{"compound": "Sc₂S₂Te", "space_group": "Immm, #71", "system": "(001)-plane biaxial strain: -1.5%", "method": "hybrid DFT (HSE06)", "volume [A^3/atom]": 24.7}
{"compound": "AgF₂H", "space_group": "R-3m, #166", "method": "PET-OMat-S+D3(BJ) (machine-learned potential)", "volume [A^3/atom]": 14.4}
{"compound": "Z phase (NbCrN)", "system": "-0.5% uniaxial deformation along [110]", "method": "DFT (PBEsol)", "volume [A^3/atom]": 10.8, "experiment": "unstrained NbCrN (P4/nmm): volume 11.36 Å³/atom (diffraction)"}
{"compound": "Ga2Te5", "space_group": "I4/m", "system": "+3% uniaxial strain along [100]", "method": "DFT (PBEsol)", "volume [A^3/atom]": 30.9}
{"compound": "Cr5W2", "space_group": "I4/mmm", "method": "PET-OMat-S (machine-learned potential)", "volume [A^3/atom]": 13.0}
{"compound": "AgCo₂Sn₄", "space_group": "R-3m, #166", "method": "DFT-LDA", "volume [A^3/atom]": 18.7}
{"compound": "Cs₂USe₄", "space_group": "I4/mmm, #139", "method": "DFT (r2SCAN)", "volume [A^3/atom]": 38.1}
{"compound": "BaSrAs₂O₆", "space_group": "Cm, #8", "method": "MACE-MPA-0 (machine-learned potential)", "volume [A^3/atom]": 16.1}
{"compound": "BaCdTiSe₄", "space_group": "P2₁/m, #11", "system": "(100)-plane biaxial strain: -1%", "method": "MACE-MPA-0 (machine-learned potential)", "remark": "doubtful: it relaxed to a cell whose proportions differ from the given one's by over 8%", "volume [A^3/atom]": 31.9}
{"compound": "C12H10Cl2ZnN2O4", "space_group": "P-1", "system": "-1.5% uniaxial strain along [100]", "method": "r2SCAN+D3(BJ)", "volume [A^3/atom]": 10.2}
{"compound": "ZrNi₄Au₄", "space_group": "I4/mmm, #139", "method": "DFT (PBEsol)", "volume [A^3/atom]": 14.5}
{"compound": "La₄Bi₃Te", "space_group": "Cmmm, #65", "method": "DFT (r2SCAN)", "volume [A^3/atom]": 36.3}
{"compound": "GeIn₄STe₆", "space_group": "P-3m1, #164", "method": "r2SCAN+rVV10", "volume [A^3/atom]": 29.5}
{"compound": "ordered In₂Se₀.₅S₀.₅", "space_group": "R-3m, #166", "system": "pressure: 1 GPa", "method": "DFT (PBEsol)", "volume [A^3/atom]": 24.7}
{"compound": "ordered Nb₀.₇₅Ta₀.₂₅Co", "space_group": "P4/mmm, #123", "method": "DFT (r2SCAN)", "volume [A^3/atom]": 14.6}
{"compound": "Cr₂Fe", "space_group": "Cmcm, #63", "method": "DFT (PBEsol)", "volume [A^3/atom]": 11.0}
{"compound": "Co₂Fe₄Ni₃", "space_group": "C2/m, #12", "method": "DFT (PBEsol)", "volume [A^3/atom]": 10.7}
{"compound": "Mn₆ZnSiN₂", "space_group": "P4/mmm, #123", "method": "MACE-MPA-0 (machine-learned potential)", "volume [A^3/atom]": 10.8}
{"compound": "VPt₃Zn₂", "space_group": "P4/mmm, #123", "method": "r2SCAN-L", "volume [A^3/atom]": 14.5}
{"compound": "Rb2Na2Au2SbP", "space_group": "Pm", "method": "PET-MAD-S 1.6+D3(BJ) (machine-learned potential)", "volume [A^3/atom]": 28.0}
{"compound": "ordered InTe₀.₅S₀.₅", "space_group": "Ima2, #46", "system": "(001)-plane biaxial strain: +1.2%", "method": "DFT (r2SCAN)", "volume [A^3/atom]": 30.3}
{"compound": "Zr₂PtS₆", "space_group": "P-3m1, #164", "method": "rev-vdW-DF2", "volume [A^3/atom]": 21.0}
{"compound": "TiRu₃Al₅", "space_group": "Imm2, #44", "system": "pressure: 7.5 GPa", "method": "PET-OMat-S (machine-learned potential)", "volume [A^3/atom]": 16.1}
{"compound": "Hf₂NbAl", "space_group": "Cmcm, #63", "system": "-1% uniaxial deformation along [001]", "method": "MACE-MPA-0 (machine-learned potential)", "volume [A^3/atom]": 19.0}